Computed values

CsCl-type CoFe, biaxial ε_∥ = -1.2%, (110) plane by rev-vdW-DF2 -> volume per atom 11.0 A^3/atom; vs measured: unstrained CoFe (Pm-3m): volume 11.66 Å³/atom (diffraction)